Computed values

Calculations on SrCu2As2 (I4/mmm) with LDA yield a computed band gap of 0.0 eV. As measured, it has a band gap of 0 eV (a metal, no gap). Calculations on rock-salt ScN (Fm-3m) (+0.8% uniaxial strain along [110]) with LDA yield a DOS within ~0.2 eV of EF of 0.035 states/eV per atom, a strain energy of 0.879 meV/atom and a uniaxial stress (tension positive) of 3.227 GPa. Calculations on rock salt strontium selenide with PBEsol yield a κl,avg (300 K) of 14.97 W m⁻¹ K⁻¹ and an isotopically pure lattice thermal conductivity κ_pure at 300 K, averaged over x, y and z of 15.95 W m⁻¹ K⁻¹. With PBEsol, we obtain for A15 Ti3Sb a K0 of 130 GPa.